{"compound": "TiGe₂O₆", "space_group": "C2, No. 5", "method": "PBE0", "calculated energy gap [eV]": 6.80}
{"compound": "Zr3Se2S4", "space_group": "P-1", "method": "HSE06@PBE", "calculated energy gap [eV]": 1.60}
{"compound": "orthorhombic rhodium germanide", "system": "(100) surface plane, film thickness 5.7 Å", "method": "optB88-vdW", "calculated energy gap [eV]": 0.00, "experimental value": "bulk RhGe (Pnma): band gap 0 eV (a metal, no gap)"}
{"compound": "TiTaS₂", "space_group": "Imm2, No. 44", "system": "(100) surface plane, film thickness 8.2 Å", "method": "DFT (PBEsol)", "calculated energy gap [eV]": 0.00}
{"compound": "alpha-arsenic selenide", "system": "2D form, 3 layers thick", "method": "PBE0@PBE", "calculated energy gap [eV]": 2.91, "experimental value": "bulk As2Se3 (P21/c): band gap 2.1 eV (crystalline)"}
{"compound": "HfSn", "system": "thin film exposing the (11-20) face, thickness of about 8 Å, with substitution of the outermost Hf by Be", "method": "DFT (PBE)", "calculated energy gap [eV]": 0.00}
{"compound": "K₃AuSi₄", "space_group": "Pmmn, No. 59", "method": "HSE06@PBE", "calculated energy gap [eV]": 1.22}
{"compound": "Al₃Co", "system": "thin film exposing the (111) face, thickness of about 11 Å, with substitution of the outermost Al by Ag", "method": "DFT (PBE)", "calculated energy gap [eV]": 0.00}
{"compound": "BaAgAs", "space_group": "P63/mmc", "system": "(11-20) surface, 6.8 Å film", "method": "DFT-LDA", "calculated energy gap [eV]": 0.00}
{"compound": "In3Ga2P3As2", "space_group": "Imm2", "system": "(010) surface, 4.0 Å film", "method": "DFT-LDA", "calculated energy gap [eV]": 1.24}
{"compound": "ordered HfSe₀.₅S₁.₅", "space_group": "P-3m1, No. 164", "method": "PBE+D3(BJ)", "calculated energy gap [eV]": 0.55}
{"compound": "BaCdAsF", "space_group": "P4/nmm, No. 129", "system": "(100) surface plane, film thickness 8.8 Å", "method": "PBE0@PBE", "calculated energy gap [eV]": 2.19}
{"compound": "lead monoxide", "space_group": "Pmn2₁, No. 31", "system": "2D form, 3 layers thick", "method": "DFT-LDA", "calculated energy gap [eV]": 1.79, "experimental value": "bulk PbO (phase not stated): band gap 2.0 eV (indirect)"}
{"compound": "PbSn4Se5", "space_group": "I4/mmm", "system": "(100) surface, 4.2 Å film", "method": "HSE03", "calculated energy gap [eV]": 1.58}
{"compound": "α-PbF2", "space_group": "Pnma", "system": "(001) surface, 11.5 Å film", "method": "HSE06 hybrid DFT", "calculated energy gap [eV]": 5.67, "experimental value": "bulk PbF2 (cubic, Fm-3m): band gap 5.0 eV"}
{"compound": "ordered K₀.₆Na₀.₄Cl", "space_group": "Immm, No. 71", "method": "HSE06@PBE", "calculated energy gap [eV]": 6.39}
{"compound": "ordered Sn₀.₅Si₀.₅O₂", "space_group": "Cmmm, No. 65", "method": "WC", "calculated energy gap [eV]": 1.60}
{"compound": "HfMo", "space_group": "Cmmm, No. 65", "system": "(010) surface plane, film thickness 12.3 Å", "method": "DFT (PBE)", "calculated energy gap [eV]": 0.00}
{"compound": "AuGaSeTe", "space_group": "R3m, No. 160", "system": "(11-20) surface plane, film thickness 6.4 Å", "method": "DFT (PBEsol)", "calculated energy gap [eV]": 0.32}
{"compound": "ordered NaBr₀.₅Cl₀.₅", "space_group": "P4/mmm, No. 123", "system": "(110) surface plane, film thickness 5.8 Å", "method": "PBE0@PBE", "calculated energy gap [eV]": 6.68}
{"compound": "Al6SbP2As3", "space_group": "P31m", "method": "HSE06 hybrid DFT", "calculated energy gap [eV]": 2.33}
{"compound": "Sr2ZrTiO6", "space_group": "I4/m", "system": "(100) surface, 5.6 Å film", "method": "r²SCAN+D3(BJ)-ATM", "calculated energy gap [eV]": 4.07}
{"compound": "cesium hexaiodostannate double perovskite", "method": "DFT-LDA", "calculated energy gap [eV]": 0.00}
{"compound": "Ga₃AlIn₂Sb₆", "space_group": "Cm, No. 8", "method": "r2SCAN meta-GGA", "calculated energy gap [eV]": 0.00}